r²SCAN+D3(BJ) predicts that VO (vanadium monoxide) (P4/nmm) has a density of states N(E) averaged over approximately EF ± 0.2 eV of 0.655 states/eV per atom and an average vF of 3.852 10⁵ m/s.
r²SCAN gives substitutional Ge on the Al site (GeAl) in Al1 Ba1 Cu1 Zn1 (R3m) (1/8 substitution) a substitution energy of -0.08 eV.
LDA predicts that Ti substituting for In in InGa3As2Sb2 (C2) (1 in 4) (remark: doubtful: the moment doesn't fit the electron count, so bands are partly filled on this k-mesh) has a total spin magnetic moment of the cell of 0.889 μB and a largest on-site spin moment of 0.818 μB.
r²SCAN predicts that substitutional Li on the Ga site (LiGa) in rock salt gallium(III) nitride (1/27 substitution) has a calculated widest DOS gap near the Fermi level EF of 1.499 eV and a calculated E_gap (HOMO-LUMO) of 0.000 eV. Experimentally, undoped GaN (P63mc) has a band gap of 3.34 eV.
r²SCAN+SOC predicts that a (100)-oriented surface of Cu5 Pd1 (Cmmm) (thickness t = 3.7 Å) (remark: doubtful: it includes the strain energy of another functional's geometry) has a surface energy γ of 1.74 J m⁻².
HSE predicts that substitutional Pt on the Al site (PtAl) in MgAl2O4 (magnesium aluminum oxide) (Cmcm) (1/12 substitution) has a calculated widest DOS gap near the Fermi level EF of 2.286 eV, a calculated E_gap (HOMO-LUMO) of 2.286 eV, a total spin magnetic moment of the cell of 1 μB and a largest on-site spin moment of 0.583 μB.
r²SCAN predicts that substitutional Ti on the W site (TiW) in epsilon-Fe2N-type tungsten semicarbide (1/18 substitution) has a density of states N(E) averaged over approximately EF ± 0.4 eV of 0.496 states/eV per atom.
GGA-PBEsol predicts that substitutional Fe on the Cr site (FeCr) in Cr1 Mo1 N4 Ti2 (P3m1) (1/4 substitution) has a substitution energy of 1.60 eV.
r²SCAN gives Ba2 F2 Fe2 O1 Se2 (I4/mmm) a magnetic moment of 0.89 μB per atom.
HSE gives substitutional Zn on the In site (ZnIn) in 3R-copper indium oxide (1/7 substitution) a calculated widest DOS gap near the Fermi level EF of 1.205 eV, a calculated E_gap (HOMO-LUMO) of 0.000 eV, a total spin magnetic moment of the cell of 1 μB and a largest on-site spin moment of 0.187 μB.
HSE gives a (001)-oriented surface of F6 Hg1 Pb2 (Immm) (thickness t = 12.2 Å) a surface energy γ of 0.21 J m⁻².
r²SCAN+rVV10 gives Cs substituting for Ba in BaSO4 (Pnma) (1 in 8) a total spin magnetic moment of the cell of 1 μB and a largest on-site spin moment of 0.098 μB.
GGA-PBEsol predicts that a neutral vacant Ge site (VGe) in Cd1 Ge2 Na6 (C2/m) (supercell size: 36 atoms, reference: pure elements) (remark: doubtful: the cell isn't fully relaxed) has a ΔEf of 1.10 eV.
GGA-PBEsol predicts that Tl substituting for In (site 3 of 4) in PtIn5 (C2/m) (1 in 20) has a unit-cell edge length a of 9.925 Å, a unit-cell parameter b of 9.991 Å, a lattice parameter c of 7.407 Å, a mean dopant–neighbour distance over the 9 closest atoms of 3.129 Å and a relative change in volume per atom of 0.598 %.
r²SCAN gives a (100)-oriented surface of As2 Mn1 Pd1 Sr1 (I-4m2) (thickness t = 4.2 Å) a surface energy γ of 0.78 J m⁻².
SCAN+rVV10 gives a (001)-oriented surface of Ge1 Pt8 (I4/mmm) (thickness t = 7.9 Å) a density of states N(E) averaged over approximately EF ± 0.2 eV of 0.904 states/eV per atom.